Simulation summary

| compound | space group | case | experimental value | functional | remark | result |
|---|---|---|---|---|---|---|
| CdYRbN2 | P222, No. 16 | +2.4% isotropic strain within the (100) plane | - | PBEsol | - | distance from Cd to its farthest first-shell neighbor 2.383 Å; out-of-plane strain ε⊥ for the (100) orientation -0.262 % |
| CuMgO2 | R-3m, No. 166 | - | - | LDA (VWN) | - | total magnetic moment per atom 0.00 μB per atom |
| CoRu6Mo3 | P3m1, No. 156 | - | - | PBEsol | - | total magnetic moment per atom 0.13 μB per atom |
| HgCd4S2Te3 | Cm, No. 8 | +2% (100) biaxial strain, out-of-plane dimension fixed | - | PBE | - | average in-plane normal stress (+ tensile, − compressive) 1.672 GPa |
| Pb2SbTaO6 | Amm2, No. 38 | - | - | PBEsol | - | lattice parameter a 8.135 Å; unit-cell edge length b 6.162 Å; cell parameter along the c axis 6.145 Å; ρ 8.766 g/cm^3; average nearest-neighbor distance 2.066 Å |
| half-Heusler BiPtDy | - | - | - | r2SCAN | - | total magnetic moment per atom 1.63 μB per atom |
| Hg2STe | P-4m2 | on the lattice of Cd2STe | - | PET-OMat-S (machine-learned potential) | - | lowest zone-center optical phonon frequency (negative if imaginary) 14.17 1/cm |
| B4Al2P5As | Pmm2, No. 25 | - | - | PBEsol | doubtful | Voigt–Reuss–Hill shear modulus 86.12 GPa; Hill-averaged Young's modulus 210.4 GPa; ν (Hill average) 0.222; empirically estimated Vickers hardness 13.00 GPa; polycrystalline P-wave velocity 8.789 km s⁻¹; transverse sound velocity vt of the polycrystalline aggregate 5.255 km s⁻¹ |
| SrCaSn2O6 | P4/mmm | - | - | r2SCAN | - | elastic constant C33 330.5 GPa; elastic constant C44 82.89 GPa; ν (Hill average) 0.259; polycrystalline P-wave velocity 7.167 km s⁻¹; transverse sound velocity vt of the polycrystalline aggregate 4.087 km s⁻¹; elastic-constant Debye temperature TD 572.6 K |
| CuPt-ordered Ga2PAs | - | +1.5% isotropic strain within the (11-20) plane | - | vdW-DF2 | - | lowest zone-center optical phonon frequency (negative if imaginary) 68.19 1/cm |
| NiHfGe2Si2 | C2, No. 5 | under 5 GPa pressure | - | PBEsol | - | lattice parameter a 4.888 Å; unit-cell edge length b 8.060 Å; cell parameter along the c axis 5.081 Å; ρ 8.301 g/cm^3; average nearest-neighbor distance 2.615 Å; average Hf-site bond length (12 nearest neighbors) 2.788 Å |
| TiZrSrBaO6 | Pmm2, No. 25 | +4.5% (001) biaxial strain, out-of-plane dimension fixed | - | rSCAN | doubtful | orientationally averaged effective hole mass (harmonic average) 1.637 m₀ |
| InBP2 | R3m, No. 160 | - | - | PET-OMat-S (machine-learned potential) | - | average volume per atom 18.3 Å3/atom |
| MoTiSe4 | P-6m2, No. 187 | uniaxial strain ∥ [0001]: +2% | - | PBE+rVV10L | doubtful | electronic density of states near the Fermi level (within about 0.2 eV) 0.230 states/eV per atom |
| Ti2SiGe | P2/m, No. 10 | -1.5% isotropic strain within the (001) plane | - | PET-OMAD-S (machine-learned potential) | - | E_strain 4.616 meV/atom; average in-plane normal stress (+ tensile, − compressive) -3.370 GPa |
| WSTe | - | sheet | - | r2SCAN | - | computed band gap 0.20 eV |
| rutile GeO2 | P42/mnm, No. 136 | uniaxial strain ∥ [100]: -1% | unstrained GeO2 (P42/mnm): volume = 9.20 Å³/atom (diffraction) | PBEsol | - | average volume per atom 9.4 Å3/atom |
| MoW3S8 | P-6m2, No. 187 | -1.2% isotropic strain within the (0001) plane | - | GFN1-xTB (tight binding) | - | average volume per atom 16.8 Å3/atom |
| YCoNi4 | Cmmm | - | - | PBEsol | - | lattice parameter a 4.866 Å; unit-cell edge length b 8.253 Å; cell parameter along the c axis 3.901 Å; ρ 8.111 g/cm^3; average nearest-neighbor distance 2.446 Å |
| RuBiO3 | R3c, No. 161 | - | - | MACE-MPA-0 (machine-learned potential) | without LO-TO splitting | highest Γ-point phonon frequency 466 1/cm |
| PbSi6C5Ge2 | R3m, No. 160 | - | - | GFN1-xTB (tight binding) | - | computed band gap 0.00 eV |
| SnGe9 | Imm2, No. 44 | -2% isotropic strain within the (100) plane | - | PBE | - | average volume per atom 24.4 Å3/atom |
| 12R-PbI2 | - | - | PbI2 (P-3m1): highest zone-centre phonon = 93.97 cm⁻¹ (film, Raman spectroscopy) | optB88-vdW | without LO-TO splitting | highest Γ-point phonon frequency 126 1/cm |
| SnBeP2 | I-42d, No. 122 | - | - | PBEsol | - | average volume per atom 19.5 Å3/atom |
| Ce2SnO6 | P-3m1 | - | - | PBEsol | - | bulk modulus 193 GPa |
| ZnAl2SiO6 | P-3m1 | at 4.5 GPa | - | r2SCAN+D4 | - | orientationally averaged effective hole mass (harmonic average) 1.404 m₀ |
| Hf2ZrTiSi4 | Pm | - | - | PET-OMAD-S (machine-learned potential) | - | average volume per atom 16.4 Å3/atom |
| Sn3NbS7Se | P3m1, No. 156 | - | - | PBEsol | doubtful: it includes the strain energy of another functional's geometry | formation enthalpy -0.51 eV per atom |
| Ag3Pt | Pm-3m | +0.75% biaxial strain in the (001) plane | - | PBE | - | electronic density of states near the Fermi level (within about 0.2 eV) 0.285 states/eV per atom; Fermi-surface average of vF 8.512 10⁵ m/s |
| Ni4AgCuSn2 | P4/mmm | -0.5% uniaxial strain along [100] | - | PBEsol | - | electronic density of states near the Fermi level (within about 0.2 eV) 0.571 states/eV per atom; E_strain 0.027 meV/atom; uniaxial stress σ (positive in tension) -0.217 GPa |
| Al4PAs2Sb | Cm, No. 8 | - | - | PBE+D3(BJ) | - | formation enthalpy -0.34 eV per atom |
| SnSi4C5 | I-4m2, No. 119 | under 5 GPa pressure | - | PBEsol | - | lowest zone-center optical phonon frequency (negative if imaginary) 138.7 1/cm |